First-principles data

Crystal, Space group, Method, Bandgap Eg (QSGW + vertex) [eV], Vertex-corrected QSGW direct band gap [eV], observed
wurtsalt ZnZrN2, -, QSGW with the vertex, 3.46, 4.16, -
cubic BaSnO3, -, QSGW with the vertex, 3.71, 4.11, "band gap 3.0 eV, smallest direct gap 3.5 eV (cubic perovskite, approximate)"
InF, Pbcm, QSGW with the vertex, 1.80, 2.19, -
PbB2Se4, I422, QSGW with the vertex, 3.21, 3.30, -
YBiTe3, R3m, QSGW with the vertex, 1.40, 1.40, -
K2ZnSe2, Ibam, QSGW with the vertex, 4.39, 4.39, "band gap 3.4 eV (powder, diffuse reflectance)"
AlSb, F-43m, QSGW with the vertex, 2.03, 2.53, "band gap 1.68 eV (27 K), smallest direct gap 2.3 eV (zincblende, 0 K, at zone centre)"
Hf2(CN2)N2, P-3m1, QSGW with the vertex, 4.23, 4.41, -
YBiO3, R3c, QSGW with the vertex, 5.45, 5.72, "YBiO3 (defective fluorite-type cubic, Fm-3m): smallest direct gap 3.6 eV (film, spectroscopic ellipsometry and optical transmission)"
Zn2Ge2AsP3, C2, QSGW with the vertex, 1.99, 2.05, -
MgInAlTe4, I-4, QSGW with the vertex, 2.82, 2.93, -
BSe, R-3m, QSGW with the vertex, 3.51, 4.55, -
Ga2Te3, Cc, QSGW with the vertex, 1.67, 1.88, "Ga2Te3 (sphalerite type, F-43m): band gap 1.1 eV"
RbOCN, Ima2, QSGW with the vertex, 8.83, 8.91, -
zinc-blende InP, F-43m, QSGW with the vertex, 1.46, 1.46, "band gap 1.35 eV (300 K), band gap 1.29 eV (zincblende, 300 K)"
MgTiN2, R-3m, QSGW with the vertex, 1.47, 2.58, -
MoN2, P-6m2, QSGW with the vertex, 1.23, 1.60, -
KAgZrS3, P21/m, QSGW with the vertex, 2.06, 2.15, -
Ca6Ge2O, P21/c, QSGW with the vertex, 1.05, 1.32, -
BaSr3O4, Pm-3m, QSGW with the vertex, 5.71, 5.71, -
Mg2SnGeN4, Pmn21, QSGW with the vertex, 3.60, 3.60, -
β-TaON, P21/c, QSGW with the vertex, 3.47, 3.72, "band gap 2.4 eV (powder, metal-loaded photocatalyst), smallest direct gap 2.67 eV (powder, optical)"
cubic spinel ZnIn2O4, -, QSGW with the vertex, 4.20, 4.23, -
Na2HgO2, I4/mmm, QSGW with the vertex, 4.55, 4.62, -